{"compound": "ScTlSe₂O₈", "space_group": "P-3m1", "method": "HSE06", "calculated direct band gap [eV]": 5.930}
{"compound": "HfSn₃S₇Se", "space_group": "R3m", "system": "-2.4% biaxial strain parallel to (0001), zero out-of-plane strain", "method": "M06-2X", "calculated direct band gap [eV]": 3.991}
{"compound": "Ba2GaO3Br", "space_group": "P4/nmm", "system": "at 9 GPa", "method": "vdW-DF3-opt1", "calculated direct band gap [eV]": 2.289}
{"compound": "C₄H₈N₂O₂Se", "space_group": "P-1", "system": "uniaxially strained by +3% along [010]", "method": "DSH", "calculated direct band gap [eV]": 5.204}
{"compound": "Sr₂Al₂Te₅", "space_group": "P-3m1", "system": "in the unit cell of Ca₂Al₂Te₅", "method": "HSE12s", "calculated direct band gap [eV]": 1.044}
{"compound": "PtS2", "space_group": "R-3m", "method": "TASK", "calculated direct band gap [eV]": 1.910}
{"compound": "thiourea phase I (thiocarbamide)", "method": "r2SCAN+D3(BJ)", "calculated direct band gap [eV]": 3.708}
{"compound": "tantalum(IV) oxide", "space_group": "P2₁/c", "method": "MS0", "remark": "doubtful: the gap is so narrow that the bands may be crossed or inverted", "calculated direct band gap [eV]": 0.545, "experimental value": "TaO2 (P42/mnm): band gap = 0.3 eV (film, spectroscopic ellipsometry)"}
{"compound": "MgB₂GeO₆", "space_group": "R-3", "method": "DD-r2SCANH", "calculated direct band gap [eV]": 8.579}
{"compound": "tellurium(IV) oxide", "space_group": "Ima2", "method": "r2SCAN0", "calculated direct band gap [eV]": 5.001, "experimental value": "TeO2 (alpha-TeO2 (paratellurite), P41212): smallest direct gap = 3.79 eV (powder, diffuse reflectance spectroscopy)"}
{"compound": "silver tetrathioarsenate", "space_group": "Pmn2₁", "system": "biaxially strained by -1% in the (100) plane", "method": "HSE06", "calculated direct band gap [eV]": 1.723, "harmonic mean of the directional hole effective masses [m₀]": 0.527, "energy relative to the unstrained structure [meV per atom]": 0.892, "mean in-plane stress σ_∥ (positive = tensile) [GPa]": -0.757}
{"compound": "In₃Ga₄PAs₆", "space_group": "Cm", "method": "HSE06", "calculated direct band gap [eV]": 0.924}
{"compound": "C17H15NS4", "space_group": "P1", "method": "DSH", "calculated direct band gap [eV]": 2.615}
{"compound": "C₂₀H₁₄N₂O₈", "space_group": "P-1", "system": "under 8 GPa", "method": "HSE06+D3(BJ)", "remark": "doubtful: the cell isn't fully relaxed", "calculated direct band gap [eV]": 2.639}
{"compound": "Pb₂Cd₂SeTe₃", "space_group": "Pmm2", "method": "HSE06", "calculated direct band gap [eV]": 1.188}
{"compound": "wurtzite-stannite copper cadmium germanium sulfide", "method": "HSE06", "calculated direct band gap [eV]": 1.788, "experimental value": "band gap = 2.05 eV (orthorhombic)"}